lithium titanium nitride Li2TiN2 (P-3m1)
functional: LDA+U
cell volume per atom: 8.4 Å³/atom

ZrTiAg (I4mm)
functional: EAM (force field)
bulk elastic modulus: 102 GPa

Cd4S3Se (I4/mmm)
functional: DFT (PBEsol)
lowest zone-center optical phonon frequency (negative if imaginary): 48.47 cm^-1

strontium nickel silicide SrNi3Si2 (P6/mmm)
functional: vdW-DF2
remark: without LO-TO splitting
highest phonon wavenumber at q = 0 (without LO–TO splitting): 287 cm^-1

potassium rubidium yttrium iodide K2RbYI6 (R3)
functional: r2SCAN meta-GGA
lowest zone-center optical phonon frequency (negative if imaginary): 27.19 cm^-1

HgO (P3221)
functional: PET-OMat-S+D3(BJ) (machine-learned potential)
orientation-averaged phonon thermal conductivity at 300 K: 1.381 W/(m·K)
lattice thermal conductivity perpendicular to the c axis at 300 K: 1.189 W/(m·K)
κph ∥ c at 300 K: 1.764 W/(m·K)
lattice thermal conductivity (κxx + κyy + κzz)/3 at 300 K with one isotope per element: 1.385 W/(m·K)

rhodium gallium bromide RhGaBr6 (C2)
functional: HSE06+D3
calculated minimum vertical band gap: 3.135 eV

Ca2AuIn intermetallic (P4/mmm)
functional: DFT-LDA
E_f: -0.69 eV/atom

ZrPd2Hg intermetallic (Fmmm)
functional: PET-OMAD-S (machine-learned potential)
frequency of the highest optical mode at Γ in the computed cell: 192.7 cm^-1

barium lanthanum ruthenium oxide Ba2LaRuO6 (R-3), +0.75% biaxial strain in the (0001) plane
functional: DFT (PBEsol)
remark: not the ground state
maximum site-projected spin moment: 1.668 μ_B
E(ε) − E(0): 1.010 meV atom⁻¹
average of the two in-plane principal stresses (tension taken as positive): 1.411 GPa
observed: unstrained Ba2LaRuO6 (P-1): ordered moment 1.96 μB (powder, for Ru, neutron diffraction)

Hg6S5Se (P3m1)
functional: r2SCAN meta-GGA
E_f: -0.23 eV/atom

Ba4CaTe5 (I4/mmm), +2.4% biaxial strain in the (110) plane
functional: DFT (PBEsol)
lowest zone-center optical phonon frequency (negative if imaginary): 21.77 cm^-1

Hf3Co2Cu intermetallic (P4/mmm)
functional: SevenNet-l3i5 (machine-learned potential)
elastic modulus C11: 143.8 GPa
elastic modulus C12: 96.80 GPa
elastic modulus C13: 110.1 GPa
elastic modulus C33: 162.9 GPa
elastic modulus C44: -7.70 GPa

Sr2Sn intermetallic (Fm-3m)
functional: HSE06 hybrid DFT
calculated bandgap energy: 0.92 eV

rubidium cadmium fluoride Rb2CdF4 (I4/mmm)
functional: r2SCAN meta-GGA
static k value: 10.6

AsCaMoO6 (P312)
functional: LAK
remark: doubtful: it includes the strain energy of another functional's geometry
E_f: -2.22 eV/atom